Br3Cl3Cs2Sr2 (space group P-4m2, No. 115) by MACE-MPA-0 (machine-learned potential) -> shear modulus (VRH average) 9.05 GPa, polycrystalline Young's modulus (Hill) 23.50 GPa, elastic constant C11 45.01 GPa, elastic constant C12 6.33 GPa, elastic constant C13 6.47 GPa, elastic constant C33 45.43 GPa
CaCdMg10 (space group P6/mmm, No. 191) by PET-OMAD-S (machine-learned potential) -> shear modulus (VRH average) 15.73 GPa, polycrystalline Young's modulus (Hill) 40.26 GPa, elastic constant C11 52.43 GPa, elastic constant C12 23.17 GPa, elastic constant C13 14.31 GPa, elastic constant C33 65.56 GPa
Al2CuPt (space group P-3m1, No. 164) by GGA-PBEsol -> near-Fermi-level density of states (DOS, window half-width ≈ 0.2 eV) 0.397 states/eV per atom, average band velocity magnitude at EF 8.584 10⁵ m/s
OS4Sn5 (space group I4/mmm, No. 139) by GGA-PBEsol -> ΔEf -0.49 eV atom⁻¹
Pd2S2SeTe, isolated sheet, isotropic in-plane strain of +1% by GGA-PBE (remark: doubtful) -> electron affinity (EA) 4.20 eV
GeRhSe6SnV, isolated sheet by GGA-PBE (remark: doubtful) -> electron affinity (EA) 4.10 eV
TaTiW (space group Imma, No. 74) by EAM (force field) -> lowest optical phonon frequency at Γ (imaginary shown as negative) -86.54 cm-1
Ba3HfO9Zr2 (space group Amm2, No. 38), using the Ba3HfTi2O9 cell parameters by SCAN -> effective mass of electrons 0.49 mₑ
NbSe4W, isolated sheet by GGA-PBE -> near-Fermi-level density of states (DOS, window half-width ≈ 0.2 eV) 0.567 states/eV per atom
cubic BaO3Sn, -1.5% [110] uniaxial strain by rigid-ion Morse (force field) (remark: without LO-TO splitting) -> highest optical phonon frequency at Γ 692 cm-1 [measured: BaO3Sn (cubic perovskite, Pm-3m): highest zone-centre phonon = 723 cm⁻¹ (single crystal, LO3 mode, flux-grown, far-IR spectroscopy)]
CO8Si2Sn (space group P3m1, No. 156) by GGA-PBEsol (remark: doubtful) -> direction-averaged hole mass mh (harmonic mean) 2.437 mₑ
CGeO4 (space group P2_1, No. 4) by GGA-PBEsol -> Ge-site bond length averaged over the 4 nearest neighbours 1.789 Å
AlAsGaSb (space group P3m1, No. 156), (0001) biaxial strain, ε = -1% by GGA-PBE -> lowest optical phonon frequency at Γ (imaginary shown as negative) 47.75 cm-1
Sb2SeTeZr2 (space group P2_1/m, No. 11), 3 GPa by r²SCAN -> atomic volume 23.4 Å³ per atom
B2 AlCo by WC -> near-Fermi-level density of states (DOS, window half-width ≈ 0.2 eV) 0.505 states/eV per atom, average band velocity magnitude at EF 3.005 10⁵ m/s
GeN4Si2 (space group P2_1/m, No. 11), +1% biaxial (100) strain at constant perpendicular cell length by GGA-PBEsol -> calculated E_gap 3.20 eV
SSe7Ta4 (space group P3m1, No. 156) by GGA-PBEsol (remark: doubtful) -> near-Fermi-level density of states (DOS, window half-width ≈ 0.4 eV) 0.633 states/eV per atom
PdPtSi2 (space group Pmc2_1, No. 26), (010) biaxial strain, ε = +2.4% by GGA-PBE -> a-axis lattice constant 3.642 Å, unit cell dimension b 5.945 Å, c lattice constant 5.759 Å, theoretical density 9.524 g/cc, mean NN distance 2.455 Å, d_min(Pd–first shell) 2.468 Å
hexagonal B2Re, -1% [1-100] uniaxial strain by PET-OMat-S (machine-learned potential) -> energy relative to the unstrained structure 1.969 meV/atom, σ (uniaxial, tension positive) -6.816 GPa
Li12Sc4SO11 (space group Amm2) by GGA-PBEsol (remark: without LO-TO splitting) -> highest optical phonon frequency at Γ 701 cm-1
Ge4SSe3 (space group Pm), -1% biaxial strain in the (001) plane by LDA -> effective mass of electrons 0.19 mₑ
AuMg3 (space group P6_3/mmc, No. 194), (0001) biaxial strain, ε = +1.6% by GGA-PBEsol -> atomic volume 20.4 Å³ per atom [measured: unstrained AuMg3 (P63/mmc): volume = 19.72 Å³/atom (diffraction)]
SnGeTe2 (space group Cm) by GW (G0W0 from PBE) (remark: doubtful: the step to a band edge, which was taken from another method's bands, may not hold here) -> calculated E_gap 0.27 eV
Ta2WMoS8 (space group Cm) by PBE+D3(BJ) -> ΔEf -1.06 eV atom⁻¹
Cs3Cu8Se6 (space group C2/m, No. 12), (001) biaxial strain, ε = -0.5% by PET-OMat-S (machine-learned potential) -> atomic volume 22.7 Å³ per atom [measured: unstrained Cs3Cu8Se6 (C2/m): volume = 22.98 Å³/atom (diffraction)]
CIn2O (space group R-3m, No. 166) by GGA-PBE -> ΔEf 0.08 eV atom⁻¹
Mn6In2CN (space group P4/mmm), -1.5% biaxial strain in the (001) plane, other dimensions held by GGA-PBEsol -> mean NN distance 2.049 Å, d_min(C–first shell) 1.891 Å, first-shell C bond distance (max.) 1.944 Å
Rb (space group Im-3m, No. 229) by GGA-PBEsol -> near-Fermi-level density of states (DOS, window half-width ≈ 0.2 eV) 0.891 states/eV per atom, average band velocity magnitude at EF 7.306 10⁵ m/s
GaInO3 (space group I4/mcm, No. 140), 12 GPa by GGA-PBE -> atomic volume 10.5 Å³ per atom [measured: GaInO3 (P63/mmc) at ambient pressure: volume = 11.42 Å³/atom (diffraction)]
TiO2 (space group P3221), +0.75% biaxial strain in the (0001) plane by GFN1-xTB (tight binding) -> calculated minimum direct band gap 3.190 eV [measured: unstrained TiO2 (anatase, I41/amd): smallest direct gap = 3.98 eV (experiment quoted from earlier work)]
SnPb3S4 (space group Pm-3m), on the lattice of SnPb3Se4 by GGA-PBEsol -> mean NN distance 3.030 Å, S-site bond length averaged over the 6 nearest neighbours 3.030 Å
MgO2Zn (space group P3m1, No. 156), (0001) biaxial strain, ε = +2% by PBEsol+D3 (remark: doubtful: it relaxed to a cell whose proportions differ from the given one's by over 8%) -> energy relative to the unstrained structure -7.703 meV/atom, mean biaxial stress (tension positive) -12.57 GPa